cubic yttrium copper oxide (YCu₆O₈) [Fm-3m, #225], N replacing O, substituted fraction x = 1/32
functional: GGA-PBEsol
energy of substitution: 3.29 eV

monoclinic strontium aluminum hafnium oxide (SrAl₆HfO₁₂) [C2, #5], neutral Al vacancy (site 4 of 4), 40-atom supercell, referenced to the pure elements
functional: GGA-PBEsol
remark: doubtful: the cell isn't fully relaxed
E_f: 10.01 eV

trigonal Hf₂ZrC₂N [P3m1, #156], Mo replacing Hf (next to 3 C and 3 N), substituted fraction x = 1/8
functional: HSE
energy of substitution: 3.28 eV

orthorhombic yttrium bismuth telluride (Y₄BiTe₃) [Cmmm, #65]
functional: HSE
computed band gap E_g: 0.00 eV

stannite Cu₂HgGeTe₄ [I-42m, #121], (100) face, 6.1-Å-thick slab
functional: r²SCAN
ionisation energy: 5.07 eV

orthorhombic intermetallic Sr₂AuZn₃ [Fmmm, #69], neutral Au vacancy, 36 atoms per supercell
functional: HISS
N(E) within ~0.4 eV of E_F: 0.508 states/eV per atom

rhombohedral intermetallic RhPt₃ [R-3m, #166], (11-20) face, 12.4-Å-thick slab
functional: BEEF-vdW
workfunction: 5.37 eV

orthorhombic La₂Cu₄As₃P [Amm2, #38]
functional: r²SCAN
mean atomic volume: 18.3 Å³/atom

monoclinic Ag₂AlBS₄ [C2, #5]
functional: HSE
median optical excitation energy: 7.151 eV

intermetallic MnGaSn, (001)-cut slab, thickness ~12 Å, In replacing the outermost Sn atoms
functional: HISS
magnetic moment per atom: 1.31 μ_B/atom

monoclinic Sb₂STe₂ [P2/m, #10], ultrathin sheet, number of layers: 3
functional: HSE06+D3
cleavage energy E_cl: 0.25 J m-2

tetragonal strontium calcium sulfide (SrCaS₄) [P4/nbm, #125]
functional: GGA-PBEsol
E_form: -1.45 eV atom⁻¹

tetragonal magnesium lanthanum rhodium germanide (MgLa₂Rh₃Ge₄) [P-4m2, #115], neutral Rh vacancy (5-fold site), 30-atom supercell, referenced to the pure elements
functional: HSE
remark: doubtful: it includes the strain energy of another functional's geometry
E_f: 2.08 eV

Cr8Rh [I4/mmm], neutral Cr vacancy (8-fold site), 27-atom cell
functional: GGA-PBEsol
N(E) within ~0.4 eV of E_F: 1.026 states/eV per atom

rhombohedral lanthanum nickel silicide (LaNiSi₂) [R-3m, #166], (11-20) face, 7.8-Å-thick slab
functional: PET-OMat-S (machine-learned potential)
surface formation energy: 1.16 J m-2

ThPo2Br2 [C2/m], (001) surface, 13.5 Å film
functional: HSEsol
remark: doubtful: this k-mesh is coarse for a metal
ionisation energy: 5.09 eV

monoclinic MgCd₂SSe₂ [Cm, #8], Te replacing Se (site 4 of 4), substituted fraction x = 1/12
functional: HISS
computed largest E_g near the Fermi energy: 2.526 eV
computed electronic gap between occupied and empty levels: 2.526 eV

tetragonal MgCu₂GeSe₄ [I-42m, #121], (100) face, 14.3-Å-thick slab
functional: GGA-PBEsol
ionisation energy: 5.73 eV

rutile TiO₂ [P4₂/mnm, #136], Re replacing Ti, substituted fraction x = 1/16
functional: r²SCAN
computed largest E_g near the Fermi energy: 0.986 eV
computed electronic gap between occupied and empty levels: 0.599 eV
lab value: undoped TiO2 (P42/mnm): band gap = 2.98 eV (powder, diffuse reflectance)

orthorhombic intermetallic TiNb₆Ga [Amm2, #38], Mo replacing Ti, substituted fraction x = 1/4
functional: r²SCAN+rVV10
energy of substitution: 0.18 eV

monoclinic Ti₃SiO₈ [Cm, #8], vanadium replacing Ti (5-fold site), substituted fraction x = 1/9
functional: GGA-PBEsol
total magnetization of the cell: 1 μ_B

monoclinic Ga₆NAs₄Sb [Cm, #8], neutral As vacancy (site 4 of 4), 36-atom supercell, referenced to the pure elements
functional: GGA-PBEsol
E_f: 2.22 eV

HfZrTi2O8 [P2]
functional: GGA-PBEsol
mean atomic volume: 10.4 Å³/atom

Zr2TiCo2Si3 [Cmc21]
functional: MACE-MPA-0 (machine-learned potential)
shear sound speed (polycrystalline): 3.807 km/s
Debye temperature from elastic constants: 512.8 K